mBEEF run on NbMo₃S₈ (Cm, #8) finished: calculated energy gap = 0.00 eV
HSE12s run on (010)-oriented ordered Ge₀.₇₅Si₀.₂₅ surface (Pmm2, #25), hydrogen-terminated film, 19.5 Å thick finished: calculated energy gap = 0.89 eV
r2SCAN meta-GGA run on (11-20)-oriented Mn₂Fe₄Co surface (R3m, #160), t_film = 4.9 Å finished: calculated energy gap = 0.00 eV
r2SCAN meta-GGA run on MgCd₂Se₂Te (P3m1, #156) finished: calculated energy gap = 0.93 eV
HSE12 run on BaTiS₄ (C2/c, #15) finished: calculated energy gap = 2.52 eV
PBEsol+DMFT run on PtPdGe (P4/nmm, #129) finished: calculated energy gap = 0.00 eV
HSE12s run on LaZn₅Ga₂ (Immm, #71) finished: calculated energy gap = 0.00 eV
MS-PBEl run on TiNbSi4 (C2/m), (110) surface, 10.2 Å film finished: calculated energy gap = 0.00 eV
sX-LDA run on In2Ga2S5Se (C2), (100) surface, 18.6 Å film (remark: doubtful: the cells may differ in a second way, such as a distortion that only some of them made, so their differences needn't come from the stated change) finished: calculated energy gap = 1.54 eV
HSE12s run on Ca₂LaAu₂, film, in (101) orientation,, thickness ≈ 8 Å, indices referred to the ordered cell, Sr substituted for the outermost Ca finished: calculated energy gap = 0.00 eV
HSE06 hybrid DFT run on Sb₂TaVO₈ (Cm, #8) finished: calculated energy gap = 2.20 eV
r2SCAN meta-GGA run on (100)-oriented Pd₃Se₂ surface (Cmcm, #63), t_film = 3.6 Å finished: calculated energy gap = 0.00 eV
BEEF-vdW run on Sr₂Pd₆Cu₃Ag (P-6m2, #187) finished: calculated energy gap = 0.00 eV
r2SCAN meta-GGA run on InSbSe2 (R-3m), (11-20) surface, 14.6 Å film finished: calculated energy gap = 0.00 eV
HSE06 hybrid DFT run on Sn₃CuO₄ (Amm2, #38), nanosheet, 2 ML finished: calculated energy gap = 0.00 eV
HISS run on Zr₃Pd₂Pt₂As₄ (Fmm2, #42) finished: calculated energy gap = 1.22 eV
HSE06 hybrid DFT run on (001)-oriented HfTiCu surface (P4/nmm, #129), t_film = 10.6 Å finished: calculated energy gap = 0.00 eV
HSEsol run on ordered BiOBr₀.₅I₀.₅ (P4mm, #99) finished: calculated energy gap = 2.20 eV [expt.: BiOBr0.5I0.5 (alloy, P4/nmm): band gap 1.81 eV (diffuse-reflectance absorption edge)]
MS1 run on (010)-oriented ScTi₂N₂ surface (Immm, #71), t_film = 8.2 Å finished: calculated energy gap = 0.00 eV
HSE06+D3 run on HRhS₂ (Pmn2₁, #31), nanosheet, 1L finished: calculated energy gap = 1.72 eV
r2SCAN meta-GGA run on (100)-oriented Si surface (P2₁/m, #11), hydrogen-terminated film, 14.2 Å thick (remark: doubtful: the cell isn't fully relaxed) finished: calculated energy gap = 1.07 eV [expt.: bulk Si (phase not stated): band gap 1.12 eV (indirect, intrinsic)]
HISS run on (100)-oriented La₃Mn₂N₅ surface (Immm, #71), t_film = 5.4 Å (remark: not the ground state) finished: calculated energy gap = 0.00 eV
HSE06 hybrid DFT run on YCu₂Si₂, film, in (100) orientation,, approx. thickness 8 Å, Au instead of the outermost Cu finished: calculated energy gap = 0.00 eV
DFT (PBEsol) run on La₃Ni₂N₃Sb₂ (I4/mmm, #139) finished: calculated energy gap = 0.00 eV